Simulation summary

With PBEsol, we obtain for a La dopant on a Ca site in tetragonal Ca2Zn7Al (space group P-4m2, tetragonal) (1 of 8 replaced) a DOS within ~0.4 eV of E_F of 0.441 states/eV per atom. Calculations on a neutral In vacancy (14-fold site) in monoclinic SrAg4In8 (space group C2/m, monoclinic) (26-atom supercell) with MS0 yield a DOS within ~0.4 eV of E_F of 0.334 states/eV per atom. Calculations on Cu substituting for Pd in B19 TiPd (space group Pmma) (1 in 16) with r²SCAN yield a DOS within ~0.4 eV of E_F of 1.066 states/eV per atom. Calculations on Ni substituting for Cu in V3Cu2 (space group I4/mmm) (1 in 10) with HSE06 yield a DOS within ~0.4 eV of E_F of 0.524 states/eV per atom. With vdW-DF-cx, we obtain for Ba2Au3CuAs4 (space group C222) a DOS within ~0.4 eV of E_F of 0.362 states/eV per atom. Calculations on tetragonal VIr8 (space group I4/mmm, tetragonal) with rev-vdW-DF2 yield a DOS within ~0.4 eV of E_F of 0.894 states/eV per atom. Calculations on VMo8 (space group I4/mmm) with TASK yield a DOS within ~0.4 eV of E_F of 0.560 states/eV per atom. With HSE06, we obtain for Heusler Co2FeSi a DOS within ~0.4 eV of E_F of 0.114 states/eV per atom, a spin polarization around the Fermi energy of 99.86 % and a highest spin magnetic moment among all atomic sites of 3.314 μ_B. Experiment gives it an ordered moment of 2.6 μB (L2_1 full Heusler, for Fe, 300 K, XMCD at L2). With LDA, we obtain for trigonal CV2 (space group P-3m1, trigonal) a DOS within ~0.4 eV of E_F of 0.675 states/eV per atom. With r²SCAN, we obtain for a B dopant on an Al site in B2 cobalt aluminide (space group Pm-3m, cubic) (12.5% B-doped) (remark: doubtful: the k-mesh, or the interpolation on it, may be too coarse) a DOS within ~0.4 eV of E_F of 0.457 states/eV per atom. With r²SCAN, we obtain for NiCu2In (space group P4/mmm) a DOS within ~0.4 eV of E_F of 0.432 states/eV per atom. With mBEEF, we obtain for a Ti dopant on a Hf site (16-fold site) in monoclinic HfCr3 (space group C2/m, monoclinic) (1 of 9 replaced) a DOS within ~0.4 eV of E_F of 0.795 states/eV per atom. With HSE03, we obtain for a Zn dopant on a Ga site in monoclinic Sc2Ag3Ga2 (space group C2/m, monoclinic) (1 of 8 replaced) a DOS within ~0.4 eV of E_F of 0.476 states/eV per atom. With r²SCAN, we obtain for a Cu dopant on a Mg site in tetragonal MgNi2In (space group P4/mmm, tetragonal) (1 of 8 replaced) a DOS within ~0.4 eV of E_F of 0.526 states/eV per atom. With PBEsol, we obtain for a 2D form of Ge9S9AsSe8 (near pair) a DOS within ~0.4 eV of E_F of 0.055 states/eV per atom. With rev-vdW-DF2, we obtain for hexagonal NbW3S6Se2 (space group P-6m2, hexagonal) a DOS within ~0.4 eV of E_F of 0.242 states/eV per atom.